Crystal; Space group; System; Method; Remark; Mean atomic volume [Å3/atom]; experimental value
BaOPoZn; P6₃mc, no. 186; -; PET-MAD-S 1.6 (machine-learned potential); -; 27; -
SrPtSO6; P312; -; r2SCAN; -; 12; -
B₃InN₄; Cm, no. 8; -; r2SCAN; -; 9; -
ScBi3S6; R-3; -; LDA; -; 25; -
Cd₄MgSeTe₄; R3m, no. 160; -; PET-OMat-S (machine-learned potential); -; 35; -
Ir₂Pt; P3̄m1, no. 164; -; PBEsol; -; 14; -
Sr2IrGe; Amm2; -; PBEsol; -; 27; -
AlGa3N4; Amm2; -; HSE06; -; 12; -
Cu2CdGeSe2Te2; Fmm2; -; r2SCAN; -; 26; -
CsKSe; R3̄m, no. 166; -; PBEsol; -; 42; -
BaGaGeZn₂; I4̄m2, no. 119; -; PET-MAD-S 1.6 (machine-learned potential); -; 22; -
NiTa₂V₃; R3̄m, no. 166; -; optB88-vdW; -; 14; -
CsClI6; R-3m; -; r2SCAN; -; 48; -
Ag₂Li₃Lu₃Zn; P6̄, no. 174; -; SevenNet-l3i5 (machine-learned potential); -; 21; -
NbPtCu4; F-43m; +1.6% biaxial strain in the (110) plane; MACE-MPA-0 (machine-learned potential); -; 13; -
InLaS₂; Amm2, no. 38; -; PBEsol; -; 23; -
CuMnAs; P4/nmm; -3% biaxial strain in the (001) plane; CHGNet 0.3.0 (machine-learned potential); not the ground state; 14; -
Re₂SSe₃; P3̄m1, no. 164; -; rVV10; -; 20; -
Ba₂CaPbSe₄; P2/m, no. 10; -; LDA; -; 30; -
AlIn₂N₄Sc; C2/m, no. 12; -; PBEsol; -; 11; -
Al₅AsGaP₅; Cm, no. 8; pressure: 2 GPa; PBEsol; -; 20; -
GaInS₅Te; P1, no. 1; -; PBEsol; -; 26; -
TiMo5; P-1; -; r2SCAN+SOC; -; 16; -
LiVCoAl; F-43m; -1.2% biaxial strain in the (001) plane; B1WC; -; 11; -
Ag₃Si₂Sr; P6/mmm, no. 191; -; r2SCAN; -; 20; -
AlW₅; Cmmm, no. 65; -; r2SCAN; -; 16; -
In₄Ti₅Zn₂Zr; I4mm, no. 107; -; r2SCAN+SOC; -; 18; -
scheelite-type CaMoO4; I41/a; -1% biaxial strain in the (001) plane; SCAN; -; 13; unstrained CaMoO4 (I41/a): volume 12.99 Å³/atom (298 K, diffraction)
AgCl₄MgRb; I4mm, no. 107; -; OFR2; -; 26; -
Cu₂MgSe₂SiTe₂; C2, no. 5; -; PET-MAD-S 1.6 (machine-learned potential); -; 25; -
hcp Fe; P63/mmc; -; PBEsol; -; 10; Fe (Im-3m): volume 11.84 Å³/atom (diffraction)
GaMg₅; R32, no. 155; -; PET-MAD-S 1.6 (machine-learned potential); -; 21; -